{"formula": "LaNiMnGe2", "sg": "F222", "xc": "r²SCAN", "atomic volume [Å³ per atom]": 18}
{"formula": "MgNiP", "sg": "#129", "xc": "r²SCAN", "atomic volume [Å³ per atom]": 14}
{"formula": "Ga2AlN2As", "sg": "Imm2", "xc": "PET-OMat-S (machine-learned potential)", "atomic volume [Å³ per atom]": 15}
{"formula": "Ti2RhCuAl2", "sg": "#187", "xc": "MACE-MPA-0 (machine-learned potential)", "atomic volume [Å³ per atom]": 15}
{"formula": "Pb3SnS4", "sg": "Amm2", "xc": "GGA-PBEsol", "atomic volume [Å³ per atom]": 25}
{"formula": "In3Al3P2Sb4", "sg": "#156", "case": "under 1.5 GPa", "xc": "r²SCAN", "atomic volume [Å³ per atom]": 28}
{"formula": "cubic Cs2NaAlF6", "sg": "Fm-3m", "xc": "r²SCAN", "atomic volume [Å³ per atom]": 16, "measured": "Cs2NaAlF6 (R-3m): volume 16.42 Å³/atom (diffraction)"}
{"formula": "Ge2C", "sg": "I41/amd", "xc": "PET-OMat-S (machine-learned potential)", "atomic volume [Å³ per atom]": 16}
{"formula": "CaSr3S4", "sg": "P4/mmm", "case": "+3% biaxial strain in the (100) plane", "xc": "CHGNet 0.3.0 (machine-learned potential)", "atomic volume [Å³ per atom]": 28}
{"formula": "CuRhPt2Al4", "sg": "P4mm", "xc": "HSE", "atomic volume [Å³ per atom]": 14}
{"formula": "ceria (CeO2)", "sg": "Fm-3m", "case": "-1.5% uniaxial strain along [001]", "xc": "GGA-PBEsol", "atomic volume [Å³ per atom]": 13, "measured": "unstrained CeO2 (Fm-3m): volume 13.19 Å³/atom (295 K, diffraction)"}
{"formula": "Ga2Al3P4As", "sg": "Imm2", "case": "at 2 GPa", "xc": "GFN1-xTB (tight binding)", "atomic volume [Å³ per atom]": 21}